Crystal; Space group; System; Functional; Result; experiment
tetragonal BCu2Se4Tl; I-4, #82; -; DFT (r2SCAN); "maximum phonon frequency at Γ (simulation cell) 509.1 cm⁻¹; enthalpy of mixing ΔH_mix from the I-42d end members CuBSe2 and CuTlSe2 36.19 meV/atom"; -
RbCd5; P6/mmm; on the lattice of RbAu5; DFT (PBEsol); "basal-plane resistivity due to electron-phonon scattering at 300 K 30.36 μΩ·cm; ρ_ph(300 K) along c 11.48 μΩ·cm; λ 0.590; 300 K electron mean free path 7.606 nm"; -
trigonal H6InLiRu; P312, #149; -; HSEsol+SOC; calculated bandgap 2.65 eV; -
Ca2HfNbN4; P2/m; -; MACE-MPA-0 (machine-learned potential); formation energy -1.43 eV per atom; -
trigonal C3Hf2Nb; P-3m1, #164; +1.6% axial strain along [0001] at fixed cross-section; DFT (r2SCAN); "average nearest-neighbour interatomic distance 2.295 Å; minimum distance from Nb to its nearest neighbors 2.276 Å; maximum first-shell Nb–neighbour separation r_max 2.276 Å"; -
tetragonal AgHfTa; P4/nmm, #129; -; DFT (r2SCAN); lowest zone-centre optic mode frequency (negative when imaginary) 74.81 cm⁻¹; -
tetragonal AgO; P42/mmc, #131; -; r2SCAN+D4; "N(E) within ~0.2 eV of E_F 0.440 states/eV per atom; mean Fermi speed 3.554 10⁵ m/s"; -
CeScSi; I4/mmm; -1% biaxial strain in the (001) plane; DFT (PBEsol); "N(E) within ~0.2 eV of E_F 3.030 states/eV per atom; spin polarisation in the vicinity of the Fermi level 47.81 %; maximum site-projected spin moment 0.634 μB; total energy per atom referenced to zero strain 1.543 meV/atom; ⟨σ_∥⟩ (tension positive) -1.250 GPa"; unstrained CeScSi (P-1): ordered moment = 1.51 μB (for Ce, 1.5 K, neutron powder diffraction)
trigonal AgAlS2; P3m1, #156; (11-20)-plane biaxial strain: +0.75%; HLE16; "mean high-frequency relative permittivity 5.593; direction-averaged n(0) 2.365"; unstrained AgAlS2 (chalcopyrite, I-42d): refractive index = 2.3
InAlO3; R-3; -; TASK; hole effective mass m_h* harmonically averaged over directions 2.079 m_0; -
Pd2Ag2Zn; I4/mmm; -; hybrid DFT (HSE06); calculated bandgap 0.00 eV; -
CoMnO3; R3; on the lattice of CoNbO3; DFT (PBEsol); net magnetic moment μ 0.60 μ_B/atom; unstrained CoMnO3 (ilmenite, R-3): saturation moment per atom = 0.144 μB (extrapolated to 0 K and infinite field)
monoclinic BaSn2Sr3Te6; Cm, #8; -; DFT (PBEsol); "longitudinal wave speed c_L in a polycrystal 3.464 km/s; polycrystalline transverse sound velocity 1.962 km/s; Debye temperature from elastic constants 197.5 K"; -
AgInTe2; I-42d; +0.75% uniaxial strain along [110]; hybrid DFT (HSE06); "lattice parameter a 6.558 Å; unit-cell edge length c 12.76 Å; mass density 5.784 g/cm^3; average nearest-neighbour interatomic distance 2.813 Å; minimum distance from Ag to its nearest neighbors 2.813 Å; maximum first-shell Ag–neighbour separation r_max 2.817 Å"; "unstrained AgInTe2 (I-42d): a = 6.443, c = 12.636 Å; unstrained AgInTe2 (chalcopyrite, I-42d): density = 6.12 g/cm³ (X-ray)"
orthorhombic KNO2; Imm2, #44; -; hybrid DFT (HSE06); calculated lowest direct bandgap 4.667 eV; -
trigonal GaLa3Tl2; P-3m1, #164; -; HSE03; calculated bandgap 0.00 eV; -